First-principles data

Crystal, Space group, Case, Method, Volume [Å³/atom], experiment
ordered Y₂Se₀.₅Te₂.₅, C2/m, -, HSE06, 33.9, -
ordered Zr₀.₈Ti₀.₂Mg, P4/mmm, -, r2SCAN, 21.2, -
CuCo₂Ti₃, P4/mmm, -, r2SCAN, 13.3, -
SbAuF₆, R3̄, -, MACE-MPA-0 (machine-learned potential), 18.8, -
InBiSb₂Te₆, Imm2, -, r2SCAN, 32.4, -
TaMo7, P4/mmm, -0.8% uniaxial strain along [110], EAM (force field), 15.8, -
GeHfO3, Pm-3m, -, rev-vdW-DF2+U, 13.6, -
Al₄CuCo₂Mo, R3̄m, -, MACE-MPA-0 (machine-learned potential), 12.8, -
IrNa₂Br₆, Fm3̄m, -, AM05, 29.0, -
InPd₂Zr₂P, I4̄2d, +0.75% biaxial strain in the (100) plane, PBEsol, 19.5, -
Mg2Co10As3P, C2, -, MACE-MPA-0 (machine-learned potential), 12.8, -
B1 cadmium monosulfide, -, -, AM05, 19.8, CdS (F-43m): volume 24.81 Å³/atom (diffraction)